Computed values

Formula, Space group, Case, Functional, Result, observed
AuBa2N, "R-3m, No. 166", -, r²SCAN, unit cell dimension a 4.065 angstrom; lattice parameter c 23.65 angstrom; mass per unit volume 7.150 g cm⁻³; mean NN distance 2.933 angstrom; minimum nearest-neighbour distance for Au 3.395 angstrom, -
arsenic triselenide, "C2/m, No. 12", +1% uniaxial strain parallel to [010], HSE06+D3, unit cell dimension a 13.73 angstrom; b 3.742 angstrom; lattice parameter c 9.456 angstrom; mass per unit volume 5.308 g cm⁻³; mean NN distance 2.460 angstrom; shortest Se–neighbor distance in the first coordination shell 2.403 angstrom, "As2Se3 (C2/m): a = 13.37, b = 3.73, c = 9.31 Å (powder, diffraction, on the paper's own axes); unstrained As2Se3 (amorphous, glass): density 4.64 g/cm³"